Within r²SCAN, TiNb2Si2 [P4/mbm] is found to have a cell parameter a of 6.666 Å, a lattice constant c of 3.491 Å, a density of 6.205 g/cm^3, an average nearest-neighbor distance of 2.513 Å, a minimum first-shell distance around Nb of 2.574 Å and a largest Nb–ligand distance in the first coordination shell of 2.668 Å.

trigonal MgHg₂SSe₂ [P3m1, No. 156] was studied in r²SCAN, where its cell parameter a equals 3.946 Å, its lattice constant c equals 9.749 Å, its density equals 7.773 g/cm^3 and its average nearest-neighbor distance equals 2.759 Å.

Within PBEsol, PtNi4 [I4/m] is found to have a cell parameter a of 5.644 Å, a lattice constant c of 3.577 Å, a density of 12.53 g/cm^3, an average nearest-neighbor distance of 2.475 Å, a minimum first-shell distance around Ni of 2.461 Å and a largest Ni–ligand distance in the first coordination shell of 2.564 Å.

W3Se2Te4 [P-6m2] was studied in r2SCAN+rVV10, where its cell parameter a equals 3.457 Å, its lattice constant c equals 21.57 Å, its density equals 9.072 g/cm^3, its average nearest-neighbor distance equals 2.664 Å, its minimum first-shell distance around Se equals 2.569 Å and its largest Se–ligand distance in the first coordination shell equals 2.569 Å.

TaIr3Al2 [P4/mmm] was studied in r²SCAN, where its cell parameter a equals 2.917 Å, its lattice constant c equals 10.01 Å, its density equals 15.82 g/cm^3, its average nearest-neighbor distance equals 2.616 Å, its minimum first-shell distance around Al equals 2.576 Å and its largest Al–ligand distance in the first coordination shell equals 2.584 Å.

Within r2SCAN+D3(BJ), monoclinic TaTi₂Se₆ [C2/m, No. 12] (biaxial ε∥ = -1.2%, (001) plane) is found to have a cell parameter a of 15.98 Å, a unit-cell edge length b of 3.476 Å, a lattice constant c of 7.558 Å, a density of 6.235 g/cm^3, an average nearest-neighbor distance of 2.549 Å and a minimum first-shell distance around Ti of 2.526 Å.

Al7Sb5As2 [R3m] (+1% biaxial strain in the (0001) plane) was studied in r²SCAN, where its cell parameter a equals 4.315 Å, its lattice constant c equals 72.95 Å, its density equals 4.013 g/cm^3, its average nearest-neighbor distance equals 2.597 Å, its minimum first-shell distance around Sb equals 2.655 Å and its largest Sb–ligand distance in the first coordination shell equals 2.673 Å.

Within PBEsol, cubic CrAl [Fd3̄m, No. 227] is found to have a cell parameter a of 5.873 Å, a density of 5.178 g/cm^3, an average nearest-neighbor distance of 2.543 Å, a minimum first-shell distance around Al of 2.543 Å and a largest Al–ligand distance in the first coordination shell of 2.543 Å.

Measurements on Lu2BiO2 (I4/mmm) find a = 3.808, c = 13.059 Å (ThCr2Si2 type, polycrystal, near-ideal composition, nominal Lu2O1.6Bi1.4, powder XRD Rietveld). Within r²SCAN, Lu2BiO2 [I4/mmm] is found to have a cell parameter a of 3.801 Å, a lattice constant c of 13.24 Å, a density of 10.26 g/cm^3, an average nearest-neighbor distance of 2.447 Å, a minimum first-shell distance around O of 2.186 Å and a largest O–ligand distance in the first coordination shell of 2.186 Å.

orthorhombic ordered TiBr₂.₅Cl₀.₅ [Amm2, No. 38] was studied in HSE06+D3, where its cell parameter a equals 5.921 Å, its unit-cell edge length b equals 11.85 Å, its lattice constant c equals 6.670 Å, its density equals 3.765 g/cm^3 and its average nearest-neighbor distance equals 2.485 Å.

tetragonal Nd₂MnReSn₂ [P4̄m2, No. 115] was studied in PBEsol (remark: doubtful), where its cell parameter a equals 4.432 Å, its lattice constant c equals 7.135 Å, its density equals 9.087 g/cm^3, its average nearest-neighbor distance equals 2.846 Å, its minimum first-shell distance around Mn equals 2.715 Å and its largest Mn–ligand distance in the first coordination shell equals 2.715 Å.

tetragonal VNi [P4/nmm, No. 129] was studied in r²SCAN, where its cell parameter a equals 2.947 Å, its lattice constant c equals 5.446 Å, its density equals 7.697 g/cm^3 and its average nearest-neighbor distance equals 2.426 Å.

In the lab, AgGaSe2 (chalcopyrite, I-42d) shows a density of 5.84 g/cm³ (X-ray). orthorhombic AgGaSe₂ [Fdd2, No. 43] was studied in PBEsol, where its cell parameter a equals 8.367 Å, its unit-cell edge length b equals 8.369 Å, its lattice constant c equals 11.10 Å, its density equals 5.734 g/cm^3 and its average nearest-neighbor distance equals 2.470 Å.

Experiment gives CH7N7O4 (Pc) a = 3.599 Å (single crystal, 293 K, single-crystal X-ray diffraction, on the paper's own axes). CH7N7O4 [Pc] (+1.5% biaxial strain in the (001) plane) was studied in HSE06+D3, where its cell parameter a equals 3.529 Å, its unit-cell edge length b equals 7.387 Å, its lattice constant c equals 13.51 Å, its density equals 1.712 g/cm^3, its average nearest-neighbor distance equals 1.114 Å and its minimum first-shell distance around N equals 1.006 Å.

Mn2Rh3Sb [P-3m1] was studied in PBEsol, where its cell parameter a equals 4.341 Å, its lattice constant c equals 5.359 Å, its density equals 10.26 g/cm^3 and its average nearest-neighbor distance equals 2.619 Å.

Within HSE06, Mg6TiO8 [Fm-3m] is found to have a cell parameter a of 8.418 Å, a density of 3.582 g/cm^3 and an average nearest-neighbor distance of 2.031 Å.

Within HSE06+D3, triclinic C₄H₈N₂O₂Se [P1̄, No. 2] is found to have a cell parameter a of 5.921 Å, a unit-cell edge length b of 7.130 Å, a lattice constant c of 8.662 Å, a density of 1.927 g/cm^3, an average nearest-neighbor distance of 1.168 Å and a minimum first-shell distance around Se of 1.890 Å.

In the lab, C4H12Cl2CoN20 (P4nc) at ambient pressure shows a = 9.739, c = 8.414 Å (153 K, diffraction). Within r²SCAN, tetragonal C₄H₁₂Cl₂CoN₂₀ [P4nc, No. 104] (at 4 GPa) is found to have a cell parameter a of 9.136 Å, a lattice constant c of 8.257 Å, a density of 2.265 g/cm^3, an average nearest-neighbor distance of 1.222 Å, a minimum first-shell distance around H of 1.009 Å and a largest H–ligand distance in the first coordination shell of 1.020 Å.

Within r²SCAN, tetragonal HfTiNbSn [P4mm, No. 99] (biaxial ε∥ = -0.8%, (001) plane) is found to have a cell parameter a of 3.487 Å, a lattice constant c of 6.366 Å, a density of 9.398 g/cm^3, an average nearest-neighbor distance of 2.890 Å, a minimum first-shell distance around Sn of 2.934 Å and a largest Sn–ligand distance in the first coordination shell of 3.487 Å.

Within r²SCAN, trigonal In₄NP₃ [P3m1, No. 156] is found to have a cell parameter a of 4.020 Å, a lattice constant c of 13.19 Å, a density of 5.093 g/cm^3 and an average nearest-neighbor distance of 2.406 Å.

trigonal TaSi₅CGe₅ [P3m1, No. 156] was studied in r²SCAN, where its cell parameter a equals 3.760 Å, its lattice constant c equals 19.45 Å, its density equals 4.856 g/cm^3 and its average nearest-neighbor distance equals 2.283 Å.

Within HSE06, monoclinic HgZn₂Te₃ [Cc, No. 9] is found to have a cell parameter a of 7.683 Å, a unit-cell edge length b of 13.33 Å, a lattice constant c of 7.682 Å, a density of 6.390 g/cm^3, an average nearest-neighbor distance of 2.686 Å and a conventional unit cell angle β of 109.4 °.

Experiment gives CO2 (solid, Pa-3) a density of 1.562 g/cm³ (194.65 K, dry ice). Within HSE06+D3, orthorhombic CO₂ [Pbcn, No. 60] is found to have a cell parameter a of 4.891 Å, a unit-cell edge length b of 6.461 Å, a lattice constant c of 5.994 Å, a density of 1.543 g/cm^3 and an average nearest-neighbor distance of 1.162 Å.

orthorhombic Ta₃W₂Mo [Cmmm, No. 65] (biaxial ε∥ = -1%, (100) plane) was studied in r²SCAN, where its cell parameter a equals 4.629 Å, its unit-cell edge length b equals 13.53 Å, its lattice constant c equals 6.380 Å, its density equals 16.73 g/cm^3, its average nearest-neighbor distance equals 2.759 Å and its minimum first-shell distance around W equals 2.760 Å.

Within r²SCAN, rhombohedral ordered PbSi₂.₅Ge₁.₅C₂ [R3m, No. 160] (at 1 GPa) is found to have a cell parameter a of 3.221 Å, a lattice constant c of 79.29 Å, a density of 5.739 g/cm^3, an average nearest-neighbor distance of 2.113 Å and an average distance from the Pb site to the atoms in its nearest-neighbour shell of 2.257 Å.

rhombohedral Sb₄Se₃ [R3̄m, No. 166] (biaxial ε∥ = +1.5%, (0001) plane) was studied in rev-vdW-DF2, where its cell parameter a equals 4.229 Å, its lattice constant c equals 38.70 Å, its density equals 6.018 g/cm^3, its average nearest-neighbor distance equals 2.900 Å, its minimum first-shell distance around Sb equals 2.861 Å and its largest Sb–ligand distance in the first coordination shell equals 3.026 Å.

CsRbK2Sr4Bi4 [I4mm] (-0.8% biaxial strain in the (001) plane) was studied in r²SCAN, where its cell parameter a equals 8.051 Å, its lattice constant c equals 17.56 Å, its density equals 4.328 g/cm^3, its average nearest-neighbor distance equals 3.475 Å, its minimum first-shell distance around K equals 3.649 Å and its largest K–ligand distance in the first coordination shell equals 3.649 Å.

Within r²SCAN, tetragonal CaPt₂ZnSi [P4/nmm, No. 129] is found to have a cell parameter a of 4.122 Å, a lattice constant c of 10.50 Å, a density of 9.751 g/cm^3 and an average nearest-neighbor distance of 2.565 Å.

In the lab, Si2CN4 (Aea2) shows a = 5.44, b = 13.58, c = 4.81 Å (powder, diffraction, on the paper's own axes). Within HSE06, Si2CN4 [Aea2] (-4.5% biaxial strain in the (010) plane) is found to have a cell parameter a of 5.238 Å, a unit-cell edge length b of 14.08 Å, a lattice constant c of 4.640 Å, a density of 2.411 g/cm^3, an average nearest-neighbor distance of 1.481 Å and a minimum first-shell distance around Si of 1.690 Å.

Experimentally, PtAl2 (Fm-3m) has a = 5.922 Å (cubic) and a density of 7.963 g/cm³ (X-ray). fluorite-type PtAl2 [Fm-3m] was studied in r²SCAN, where its cell parameter a equals 5.901 Å, its density equals 8.050 g/cm^3, its average nearest-neighbor distance equals 2.555 Å, its minimum first-shell distance around Pt equals 2.555 Å and its largest Pt–ligand distance in the first coordination shell equals 2.555 Å.

trigonal Ni₂AgCuAl₆ [P3m1, No. 156] was studied in r²SCAN, where its cell parameter a equals 4.123 Å, its lattice constant c equals 9.989 Å, its density equals 5.089 g/cm^3 and its average nearest-neighbor distance equals 2.411 Å.

In experiments on unstrained CoGe2 (face-centered orthorhombic), the density is 7.5 g/cm³. tetragonal CoGe₂ [P4₂/mnm, No. 136] (biaxial ε∥ = +3%, (001) plane) was studied in r²SCAN, where its cell parameter a equals 5.808 Å, its lattice constant c equals 3.023 Å, its density equals 6.651 g/cm^3, its average nearest-neighbor distance equals 2.329 Å, its minimum first-shell distance around Ge equals 2.329 Å and its largest Ge–ligand distance in the first coordination shell equals 2.333 Å.